Computed values

crystal; symmetry; system; experimental value; functional; remark; result
GeSiO4; C222_1; uniaxial [001] strain of -1%; -; DFT (PBEsol); -; conduction-band effective mass 0.52 m₀
WMoTe4; Cm; -1% biaxial strain in the (100) plane; -; rev-vdW-DF2; -; "unit-cell parameter a 14.37 Å; cell length b 3.521 Å; lattice parameter c 6.099 Å; calculated density 8.591 g/cm3; average nearest-neighbour interatomic distance 2.734 Å; shortest bond length from W to its first coordination sphere 2.733 Å"
GeBi2Te4; -; sheet; -; r2SCAN meta-GGA; -; "average nearest-neighbour interatomic distance 3.022 Å; distance between the outermost atomic planes 11.33 Å; unit-cell parameter a 4.322 Å; average distance from the Te site to its first coordination shell 3.139 Å"
VInC2; P3m1; P3m1 configuration, 10% heteroatomic pairs; -; SevenNet-l3i5 (machine-learned potential); doubtful: a label or description may not fit the structure that was computed; total energy with respect to the P3m1 configuration with 20% unlike-atom pairs 31.40 meV atom⁻¹
HfNbSi2C4; P3m1; +0.75% uniaxial strain along [0001]; -; optB88-vdW; -; "density of states within about 0.4 eV of the Fermi energy 0.275 states/eV per atom; strain energy per atom 0.583 meV atom⁻¹; uniaxial stress σ (positive in tension) 1.891 GPa"
CuCoTi2; P4/mmm; +1% equibiaxial strain in (100); -; DFT (PBEsol); -; "density of states within about 0.2 eV of the Fermi energy 1.257 states/eV per atom; mean carrier speed at the Fermi energy 2.379 10⁵ m/s; spin polarization ratio near the Fermi energy 2.14 %; largest atomic spin magnetic moment 0.402 μB; strain energy per atom 0.654 meV atom⁻¹; mean in-plane stress σ_∥ (positive = tensile) 0.972 GPa"
SnHfZn2N4; Pc; under 16 GPa; -; PET-OMat-S (machine-learned potential); -; volume per atom 13 A^3/atom
HfWO4; Cmmm; +1.2% equibiaxial strain in (001); -; DFT-LDA; -; calculated bandgap 0.0 eV
cubic STO; -; -2% equibiaxial strain in (001); unstrained SrTiO3 (perovskite, Pm-3m): smallest direct gap 3.75 eV (ellipsometry); DFT (PBE); -; calculated E_g (direct) 2.201 eV
Mg2Pb; Fm-3m; -; -; DFT (PBE); doubtful: the k-mesh, or the interpolation on it, may be too coarse; density of states within about 0.2 eV of the Fermi energy 0.112 states/eV per atom
Al10CoMo; R-3; +0.8% equibiaxial strain in (0001); -; DFT (PBEsol); -; volume per atom 15 A^3/atom
In8Se7S; Cm; -; -; PBE+D3(BJ); -; conduction-band effective mass 0.07 m₀